Within r²SCAN, tetragonal NbW7 [P4/mmm, #123] is found to have a volume per atom of 16.2 Å³ per atom.
tetragonal Ti4FeRh [P4/mmm, #123] was studied in PET-OMat-S (machine-learned potential), where its Hill shear modulus equals 66.23 GPa, its E_Hill equals 173.3 GPa, its elastic tensor component C11 equals 261.5 GPa, its elastic tensor component C12 equals 88.17 GPa, its elastic tensor component C13 equals 109.6 GPa and its elastic tensor component C33 equals 222.1 GPa.
Within SevenNet-l3i5 (machine-learned potential), monoclinic MnFeCo2Pd6 [P21/m, #11] is found to have an E_f of -0.04 eV/atom.
1T-PtS2 [P-3m1] (+2.25% shear strain between [1-100] and [0001]) was studied in r²SCAN+D3(BJ), where its energy difference ΔE with respect to the unstrained lattice equals 0.736 meV atom⁻¹ and its τ equals 0.552 GPa.
Within PBEsol+DMFT, tetragonal Mn2GeIn [P4/mmm, #123] is found to have a largest paramagnetic-state d-shell local moment at long times of 2.062 μ_B and a highest instantaneous on-site magnetic moment of the d electrons of 2.692 μ_B.
tetragonal Ni6CuAgGa4 [I4/mmm, #139] was studied in r²SCAN, where its elastic tensor component C33 equals 180.8 GPa, its elastic tensor component C44 equals 101.1 GPa, its Poisson's ratio ν_H in the Hill approximation equals 0.378, its v_L (polycrystal) equals 5.006 km s⁻¹, its transverse acoustic velocity v_T in polycrystalline form equals 2.221 km s⁻¹ and its θ_D from elastic constants equals 325.3 K.
orthorhombic Nb2Se5 [Pmma, #51] was studied in r²SCAN, where its DOS within ~0.4 eV of E_F equals 0.665 states/eV per atom.
orthorhombic CuSbS [Pmn21, #31] was studied in r²SCAN+D3(BJ), where its DOS within ~0.2 eV of E_F equals 0.341 states/eV per atom.
Within BLYP, tetragonal Fe6Cu3PdIr2 [P4/mmm, #123] is found to have a DOS within ~0.4 eV of E_F of 0.936 states/eV per atom, a spin polarisation near the Fermi level of -25.35 % and a max. atomic spin moment m_s of 2.752 μ_B.
Cu2HgSnSSe3 [Amm2] was studied in LDA, where its DOS within ~0.4 eV of E_F equals 0.325 states/eV per atom.
tetragonal ScTi4Al5 [P4/mmm, #123] was studied in r²SCAN, where its DOS within ~0.2 eV of E_F equals 0.770 states/eV per atom, its spin polarisation near the Fermi level equals 9.31 % and its max. atomic spin moment m_s equals 0.235 μ_B.
Within PBEsol, rhombohedral NaBiS2 (sodium bismuth sulfide) [R-3m, #166] is found to have an E_f of -0.77 eV/atom.
Within SevenNet-0 (machine-learned potential), tetragonal CsHI2 [I4/mcm, #140] (uniaxial strain ε = -1.5% along [100]) is found to have a volume per atom of 45.9 Å³ per atom.
orthorhombic VPtGa [Cmcm, #63] was studied in PBEsol, where its DOS within ~0.4 eV of E_F equals 0.877 states/eV per atom, its Hill shear modulus equals 51.91 GPa, its E_Hill equals 142.6 GPa, its max. atomic spin moment m_s equals 1.281 μ_B, its Poisson's ratio ν_H in the Hill approximation equals 0.373 and its v_L (polycrystal) equals 4.574 km s⁻¹.
orthorhombic C12H14Ru [P212121, #19] (P = 1.5 GPa) was studied in r²SCAN+D3(BJ), where its cell parameter a equals 5.660 Å, its unit-cell parameter b equals 7.652 Å, its lattice constant c equals 19.18 Å, its ρ equals 2.074 g/cm³, its mean distance to the closest neighbouring atom equals 1.123 Å and its shortest center-to-vertex distance in the H coordination polyhedron equals 1.080 Å. Experiment gives C12H14Ru (P212121) a = 5.953, b = 7.958, c = 19.791 Å (single crystal, 100 K, single-crystal X-ray diffraction, on the paper's own axes).
monoclinic Be2Si2P3As [Pm, #6] (P1 ordered phase, 50% dissimilar pairs) was studied in r²SCAN (remark: doubtful: the gap is so narrow that the bands may be inverted), where its m_e* equals 0.26 mₑ.
Within PBEsol, tetragonal MnCo2InN [P4/mmm, #123] (uniaxial strain ε = +1.6% along [001]) is found to have an avg. transverse strain ε_T of -0.301 %.
ZrSiC2 [P3m1] was studied in PBEsol, where its cell parameter a equals 3.305 Å, its lattice constant c equals 22.23 Å, its ρ equals 4.529 g/cm³, its mean distance to the closest neighbouring atom equals 1.974 Å, its shortest center-to-vertex distance in the Zr coordination polyhedron equals 2.093 Å and its distance from zirconium to the furthest atom in its first coordination sphere equals 2.251 Å.
rhombohedral Co2Cu2Ni3 [R3m, #160] was studied in SevenNet-l3i5 (machine-learned potential), where its bulk modulus B_0 equals 206 GPa.
orthorhombic SrNi2O3 [Cmmm, #65] was studied in BEEF-vdW, where its volume per atom equals 13.5 Å³ per atom.
Within MACE-MPA-0 (machine-learned potential), orthorhombic MgVO3 [Cmcm, #63] (biaxially strained by +2.4% in the (100) plane) is found to have a volume per atom of 15.2 Å³ per atom. In the lab, unstrained MgVO3 (Cmmm) shows a volume of 13.88 Å³/atom (diffraction).
carbon tetrabromide phase II (P = 2 GPa) was studied in PET-OMAD-S+D3(BJ) (machine-learned potential), where its lowest q = 0 optical phonon frequency ν_opt (minus sign if imaginary) equals 14.89 cm-1.
tetragonal HgAl2O4 [P-42m, #111] was studied in r²SCAN, where its E_f equals -2.35 eV/atom.
Cd2Mg3S3Se2 [Imm2] (+1.6% biaxial strain in the (010) plane, other dimensions held) was studied in r²SCAN, where its mean distance to the closest neighbouring atom equals 2.527 Å, its shortest center-to-vertex distance in the Cd coordination polyhedron equals 2.580 Å and its distance from cadmium to the furthest atom in its first coordination sphere equals 2.662 Å.